PtS2 (P-3m1); PBE+D3(BJ); ΔH_f: -0.46 eV per atom; vs measured: formation enthalpy = -26 kcal/mol (298 K)
(100) BaMgSi surface (P4/nmm), 9.2 Å film; r2SCAN; electron affinity (EA): 2.36 eV
LuTiN₂ (P4/mmm), substitutional Ge on the N site (next to 2 Lu and 4 Ti), 1 in 16; PBEsol; length of lattice vector a: 3.199 Å; length of lattice vector c: 4.528 Å; mean distance between the dopant and its 6 nearest neighbours: 2.434 Å; lattice volume change on a per-atom basis: 4.209 %
(010) TaW surface (Cmmm), 4.6 Å film; PBE; mean nearest-neighbour distance: 2.682 Å; film thickness t from the outermost nuclear positions: 2.301 Å; shortest interatomic contact: 2.564 Å
Ni2Cu (I4/mmm), (100) surface, 6.2 Å film; PBE (remark: doubtful: it includes the strain energy of another functional's geometry); specific surface energy: 2.01 J m⁻²
HfPt₃Se₄Te₄ (P3m1), free-standing 2D crystal, 1 layer; HSE06; theoretical minimum direct band gap: 1.239 eV
RuPdSi4 (R-3m), As substituting for Si (10-fold site), 3.57% As; PBEsol; N(E) within ~0.4 eV of E_F: 0.353 states/eV per atom
ZrTiO₄ (I-4m2), neutral Zr monovacancy, under -1% of biaxial strain in the (001) plane, 30-atom cell; PBEsol; total spin moment per cell: 4 Bohr magnetons; max. atomic spin moment m_s: 0.855 Bohr magnetons
(110) NaLiSiH₆ surface (F-43m), 5.0 Å film; LDA; theoretical minimum direct band gap: 2.127 eV
WMo (Imma), (010) surface, 4.4 Å film; r2SCAN; work function φ: 4.51 eV
MgBeO₂ (Cm); MACE-MPA-0 (machine-learned potential); ΔH_f: -2.68 eV per atom
SnSSe (P63mc), sheet, 2 layers; MS2 (remark: doubtful); electron affinity (EA): 5.47 eV
rocksalt TiC (Fm-3m), substitutional P on the C site, 1 in 16; PBE; N(E) within ~0.4 eV of E_F: 0.185 states/eV per atom
ScAl3O6 (Cm); HSE06; theoretical E_g: 6.23 eV
(100) Ge₂Si surface (Imma), 5.9 Å film, hydrogen-capped; HSE06@PBE; theoretical minimum direct band gap: 2.182 eV
(11-20) hexagonal close-packed Re surface, 9.7 Å film; PBE; work function φ: 4.39 eV; vs measured: work function = 5.08 eV (single crystal, (11-20) face, clean surface, field emission)
Pb₂CSe₂ (I-4m2), substitutional P on the C site, 1 in 5; revPBE+D3(BJ) (remark: doubtful: it includes the strain energy of another functional's geometry); ΔE_sub: -2.18 eV
GeSi₃C₃Sn (P3m1), substitutional N on the C site (next to 3 Si and 1 Sn), 8.33% N; PBEsol; N(E) within ~0.4 eV of E_F: 0.210 states/eV per atom
AlCu (P4/mmm); r2SCAN; mean atomic volume: 13.0 Å3/atom; vs measured: AlCu (C2/m): volume = 14.03 Å³/atom (diffraction)
TaGe₂, (0001) thin film, about 9 Å thick, with Al for the outermost Ge; r2SCAN; work function φ: 4.20 eV
In₂SbI (P6₃mc); HSE06@PBE; theoretical E_g: 0.95 eV
MnVSi2 (P21), (100) surface, 4.6 Å film; PBE (remark: doubtful: it includes the strain energy of another functional's geometry); specific surface energy: 2.18 J m⁻²
LiFeAs (P4/nmm); PBE; net magnetic moment μ: 0.11 μB/atom
Mg2Zn3CdO6 (Cm); r2SCAN; frequency of the highest optical mode at Γ in the computed cell: 600.4 1/cm; energy relative to the composition-weighted average of MgZn₂O₃ and MgCd₂O₃ in their P3m1 forms: 13.31 meV/atom
Al5P2As3 (R3m); HSEsol; theoretical minimum direct band gap: 2.780 eV
SrPbHfTiO₆ (Pmmm); WC; electron effective mass m*: 0.67 m0
rocksalt MgS (Fm-3m), neutral S monovacancy, 32-atom cell; r2SCAN; mean radial shift ⟨Δr⟩ of the defect's first neighbours (negative if inward): -0.066 Å; largest atomic shift in the host crystal: 0.066 Å
(11-20) InAlN₂ surface (P3m1), 9.9 Å film; PBE0@PBE; electron affinity (EA): 3.70 eV
Sb₃GaSe₄Te₂, substitutional Cl on the Se site (site 3 of 4) in a sheet, 1 in 8; PBEsol (remark: doubtful); work function φ: 4.53 eV
TiPBr, sheet; HSE06; theoretical widest DOS gap near the Fermi level E_F: 2.252 eV; theoretical highest occupied to lowest unoccupied eigenvalue gap: 2.252 eV
Tl2O (R-3m); r2SCAN+D3(BJ); length of lattice vector a: 3.521 Å; length of lattice vector c: 38.37 Å; calculated density: 10.27 g/cc; mean nearest-neighbour distance: 2.532 Å; average interlayer distance d: 6.396 Å; vs measured: a = 3.516, c = 37.84 Å (diffraction), density = 10.36 g/cm³ (rhombohedral)
TiNbRu2 (P4/mmm), (110) surface, 8.7 Å film; PBEsol; work function φ: 4.22 eV